Calculated properties

| formula | space group | system | method | remark | result | measured |
|---|---|---|---|---|---|---|
| orthorhombic Co₂PtNi | Amm2 | - | EAM (force field) | - | frequency of the lowest Γ-point optical mode (negative values denote imaginary frequencies) 74.80 1/cm | - |
| monoclinic Ag₂SiTe₃ | Cm | - | DFT-r2SCAN | - | atomic volume 31 A^3/atom | - |
| trigonal PdNi₆Ag₂In₃ | P3m1 | - | DFT-PBEsol | - | atomic volume 14 A^3/atom | - |
| trigonal Mg₄ZnHgAs₄ | P3m1 | - | WC | - | strong-absorption onset (α = 10 μm⁻¹) 1.359 eV; 589 nm reflectivity 44.95 %; refractive index at a wavelength of 589 nm 4.492; extinction coefficient at 589 nm 1.573; refractive index at a wavelength of 193 nm 0.887; extinction coefficient at 193 nm 2.342 | - |
| cubic V₆MnCo | Pm3̄ | - | BEEF-vdW | - | density of states within about 0.2 eV of the Fermi energy 0.984 states/eV per atom | - |
| trigonal VWAl | P3m1 | - | DFT-r2SCAN | - | density of states within about 0.2 eV of the Fermi energy 0.355 states/eV per atom; average band velocity magnitude at EF 4.656 10⁵ m/s | - |
| Hf2Sn3S6Se4 | P3m1 | at 3 GPa | rev-vdW-DF2 | - | CBM effective mass 0.48 m₀ | - |
| CrNi3S4 | P-43m | - | DFT-PBEsol | - | frequency of the lowest Γ-point optical mode (negative values denote imaginary frequencies) 101.7 1/cm | - |
| trigonal Sn₄Cd₂S₃Te₃ | P3m1 | - | DFT-PBEsol | - | density of states within about 0.4 eV of the Fermi energy 0.158 states/eV per atom | - |
| triclinic LiBaYICl₅ | P1 | - | SCAN | doubtful: it includes the strain energy of another functional's geometry | E_f -2.5 eV per atom | - |
| cubic NpAl₃ | Pm3̄m | +4.5% uniaxial strain along [110] | DFT (LDA) | not the ground state | total magnetic moment per atom 0.9 Bohr magnetons per atom | - |
| orthorhombic URuB₄ | Cmmm | +3% uniaxial strain along [001] | MACE-MPA-0 (machine-learned potential) | - | atomic volume 10 A^3/atom | - |
| rhombohedral Ba₃Sc₄O₉ | R3̄ | - | DFT-r2SCAN | - | calculated energy band gap 4.1 eV | - |
| orthorhombic C₂Cl₄N₃P | Cmcm | - | r2SCAN+rVV10 | - | CBM effective mass 4.14 m₀ | - |
| tetragonal PrAgAl₃ | I4mm | - | PBEsol+U | - | density of states within about 0.2 eV of the Fermi energy 3.007 states/eV per atom; spin polarization P close to the Fermi level 90.84 %; maximum local spin moment 1.889 μB | - |
| orthorhombic KAsF₄ | Pmn2₁ | - | DFT-PBEsol | doubtful | directionally averaged hole effective mass (harmonic mean) 6.149 m₀ | - |
| tetragonal Cs₂WCl₄I₂ | I4/mmm | - | DFT-r2SCAN | - | density 4.455 g/cm³; nearest-neighbor distance averaged over all atoms 2.776 angstrom; lattice constant a 7.834 angstrom; lattice constant c 10.27 angstrom; average W-site bond length (4 nearest neighbors) 2.374 angstrom | - |
| tetragonal diplatinum silicide | I4/mmm | +1% uniaxial strain along [110] | PET-OMat-S (machine-learned potential) | - | atomic volume 16 A^3/atom | unstrained Pt2Si (I4/mmm): volume = 15.49 Å³/atom (diffraction) |
| Nb2GaC MAX phase | P63/mmc | -1% uniaxial strain along [0001] | PBEsol+DMFT | - | max. long-lived d moment (PM state) 0.000 μB; maximum short-time (τ = 0) d-shell moment 1.694 μB; mass enhancement m*/m 1.079 | - |
| rhombohedral MnAl₂HfO₆ | R3 | - | MACE-MPA-0 (machine-learned potential) | not the ground state | incompressibility 171 GPa | - |
| trigonal HgMg₂S₃ | P3m1 | - | DFT-HSE06 | - | density 4.024 g/cm³; nearest-neighbor distance averaged over all atoms 2.468 angstrom; lattice constant a 4.073 angstrom; lattice constant c 9.919 angstrom; average Hg-site bond length (4 nearest neighbors) 2.544 angstrom | - |
| W3C | Pnma | - | PET-OMat-S (machine-learned potential) | without LO-TO splitting | ω_max(Γ) 607 1/cm | - |
| tetragonal Ca₂ScO₃F | P4/nmm | - | GW (G₀W₀@r2SCAN) | - | calculated smallest valence-to-conduction band gap at the same k-point 5.573 eV | - |
| IrNi6Cu | P4/mmm | - | DFT-PBEsol | - | density of states within about 0.2 eV of the Fermi energy 1.547 states/eV per atom; spin polarization P close to the Fermi level -19.95 %; maximum local spin moment 0.444 μB | - |
| tetragonal indium vanadate | I4₁/a | +4.5% shear strain between [100] and [001] | DFT-r2SCAN | - | calculated smallest valence-to-conduction band gap at the same k-point 2.113 eV | - |
| rhombohedral Pb₂Cd₂SnSe₅ | R3m | - | PET-MAD-S 1.6 (machine-learned potential) | - | atomic volume 26 A^3/atom | - |
| rhombohedral CNH₆F | R3m | - | r2SCAN+D3(BJ) | - | CBM effective mass 0.96 m₀ | - |
| tetragonal Ag₂CuSbS₄ | I4̄2m | - | DFT-PBEsol | - | E_f -0.1 eV per atom | - |
| orthorhombic IrRh₂Fe₃Pt₂ | Fmmm | on the lattice of IrRh2Fe3Co2 | DFT-PBEsol | - | total magnetic moment per atom 1.1 Bohr magnetons per atom | - |
| tetragonal CrFe₂Ni₉ | P4/mmm | - | DFT-r2SCAN | doubtful | M_orb for the most magnetic atomic species 0.051 μB | - |
| tetragonal Sn₂ZrO₄ | P4₂/mbc | - | DFT-r2SCAN | - | CBM effective mass 0.46 m₀ | - |
| MnCo2InN | P4/mmm | +1.6% uniaxial strain along [001], other dimensions held | DFT-PBEsol | - | calculated energy band gap 0.0 eV | - |